Simulation summary

## Al2MgCa4Si3O14 (P1, #1)
DFT-r2SCAN results
theoretical density: 3.00 g/cm3
energy relative to the most stable decomposition products: 35 meV atom⁻¹
cohesive energy: 6.22 eV atom⁻¹
expt.: Al2MgCa4Si3O14 (melilite, P-421m): density = 2.95 g/cm³

## Hg2MgSe2S (Cmc21, #36)
DFT-HSE06 results
theoretical minimum direct energy gap: 1.25 eV
theoretical band gap in the presence of spin-orbit coupling: 1.17 eV
theoretical density: 6.29 g/cm3
energy relative to the most stable decomposition products: 56 meV atom⁻¹

## ScAgBa2O4 (P4/mmm, #123)
r2SCAN+rVV10 results
bulk elastic modulus: 95 GPa

## In2MgCu2S5 (C222, #21)
DFT-r2SCAN results
rigidity modulus: 26 GPa
Young's modulus (Y): 68 GPa

## Cd3W(H2PO3)8·4H2O (P1, #1)
r2SCAN+rVV10 results
bulk elastic modulus: 39 GPa

## ZrSr6O8 (Fm-3m, #225)
the study of doping limits (r2SCAN, against HSE06's band edges) results
n-type pinning energy below the CBM: -0.05 eV
p-type dopability limit above the valence band edge: 1.63 eV
doping limit (lesser of n-type and p-type): -0.05 eV

## MgAg2GeO4 (I-4, #82), Zn interstitial
a hydrogen-like model (on r2SCAN's band mass) results
remark: a hydrogen-like estimate
defect donor level below the conduction band edge: 0.05 eV
depth of the deepest CTL from the closest band edge: 0.19 eV

## Rh7TaSe36Cl24 (P1)
r2SCAN+rVV10 results
formation energy: -0.5 eV atom⁻¹

## SnGe2Si (I-42d, #122), (116) face
DFT-r2SCAN results
remark: may be polar
γ_surf: 1.1 J m-2

## zinc metavanadate (ZnV2O6) (C2/c, #15)
r2SCAN+U results
atomic volume: 13 Å3/atom
expt.: ZnV2O6 (C2): volume = 11.07 Å³/atom (diffraction)

## W3Si4 (I4/mmm, #139), (112) face
DFT (LDA) results
work function φ: 4.5 eV

## Pd3S4 (Fd-3m, #227), (310) face
DFT-r2SCAN results
γ_surf: 0.8 J m-2